First-principles data

monoclinic Mg4Te2I3Br [Cm] was studied in evGW0@r2SCAN, where its calculated energy gap equals 2.9 eV.
Within HSE06 hybrid DFT, TiRh [P4/mmm] (+1% biaxial strain in the (001) plane) is found to have a calculated energy gap of 0.0 eV. As measured, unstrained TiRh (phase not stated) has a band gap of 0 eV (a metal, no gap).
orthorhombic CuGa2Te4 [Fmm2] was studied in HSE06 hybrid DFT, where its calculated energy gap equals 0.0 eV.
monoclinic Sn2H2Cl4 [P21/c] (biaxial ε∥ = +1%, (001) plane) was studied in HSE06 hybrid DFT, where its calculated energy gap equals 4.4 eV.
Within HSE06 hybrid DFT, B4NP2As [P3m1] (at 10 GPa) is found to have a calculated energy gap of 0.6 eV.
tetragonal Li2HgBr4 [I-4] was studied in PBEsol+D3(BJ), where its calculated energy gap equals 2.5 eV.
monoclinic Ca4GeTe2S3 [C2] (-2.4% [100] uniaxial strain) was studied in rev-vdW-DF2, where its calculated energy gap equals 1.7 eV.
Within HISS, trigonal Sc3UCo6Ge2 [P3m1] is found to have a calculated energy gap of 0.0 eV.
Within DD-RSH-CAM, orthorhombic InS [Pnnm] (+3% strain along the [100] axis, no transverse cell relaxation) is found to have a calculated energy gap of 2.7 eV. Experiment gives unstrained InS (Pnnm) a band gap of 1.9 eV (single crystal, 300 K, optical measurements).
Within HSE06 hybrid DFT, trigonal Ga6NP4As [P3m1] (P = 5 GPa) (remark: doubtful: the run may have ended in a false, metastable or unconverged electronic or spin state) is found to have a calculated energy gap of 0.2 eV.
Within HSE06 hybrid DFT, rhombohedral Ba3NiO4 [R-3c] (+1% [0001] uniaxial strain) is found to have a calculated energy gap of 3.5 eV.
orthorhombic SrLaCd2Si2 [Pmma] was studied in HSE06 hybrid DFT, where its calculated energy gap equals 0.0 eV.
Within HSE12s, trigonal W2C [P-31m] (+1.6% [0001] uniaxial strain) is found to have a calculated energy gap of 0.0 eV. As measured, unstrained W2C (orthorhombic, Pbcn) has a band gap of 0 eV (metallic, no gap).
Within r2SCAN meta-GGA, monoclinic KS8 [C2/m] (P = 1.5 GPa) is found to have a calculated energy gap of 0.0 eV.
orthorhombic V6Cr5In [Immm] (at the lattice parameters of V6Cr5Al) was studied in HSE06 hybrid DFT, where its calculated energy gap equals 0.0 eV.
monoclinic HfTiSe4 [C2/c] was studied in BEEF-vdW (remark: doubtful: the gap is so narrow that the bands may be crossed or inverted), where its calculated energy gap equals 0.1 eV.
Within HSE06 hybrid DFT, trigonal Li2SnF6 [P321] is found to have a calculated energy gap of 8.0 eV.
Within HSEsol, monoclinic Ga3Al5PAs7 [Pm] is found to have a calculated energy gap of 1.8 eV.
Within DFT (PBEsol), tetragonal LaMnAl6 [P4/mmm] is found to have a calculated energy gap of 0.0 eV.
Within HSE06 hybrid DFT, Sr2CaMgCl8 [Cmmm] (+1% biaxial strain in the (100) plane) is found to have a calculated energy gap of 6.2 eV.
Na2LiWO3Br3 [R3] was studied in DSH, where its calculated energy gap equals 5.1 eV.
Within r2SCAN+rVV10, tetragonal CdSn2S3 [I4/mmm] (atomic ordering with I4/mmm symmetry) is found to have a calculated energy gap of 0.0 eV.
Within r2SCAN meta-GGA, Al6Si5 [R-3c] (at 15 GPa) is found to have a calculated energy gap of 0.5 eV.
Within MS0, hexagonal WTa3Te8 [P-6m2] (P = 8 GPa) is found to have a calculated energy gap of 0.0 eV.
Within r2SCAN meta-GGA, Cs2MnCl5Br [I4mm] (spins parallel) is found to have a calculated energy gap of 1.2 eV.
trigonal ZrSe2O6 [P-3m1] was studied in HSE06+D3 (remark: doubtful: it relaxed to a cell whose proportions differ from the given one's by over 8%), where its calculated energy gap equals 5.6 eV.
rhombohedral Sn5S2Se2Te [R3m] (biaxial ε∥ = +0.8%, (10-10) plane) was studied in DFT (PBEsol), where its calculated energy gap equals 0.0 eV.
Within PBEsol+DMFT, WFeNi6 [P4/mmm] (at 7.5 GPa) is found to have a calculated energy gap of 0.0 eV.
Within DD-r2SCANH, Lu2MoWN6 [R3] is found to have a calculated energy gap of 2.1 eV.
trigonal SrLaZn2Si2 [P-3m1] (+2.25% (0001) biaxial strain, out-of-plane dimension fixed) was studied in DFT-LDA, where its calculated energy gap equals 0.0 eV.
Within mBEEF, TaMn4PtC2 [Immm] is found to have a calculated energy gap of 0.0 eV.
GaB3NP3 [Pm] was studied in GFN1-xTB (tight binding), where its calculated energy gap equals 0.0 eV.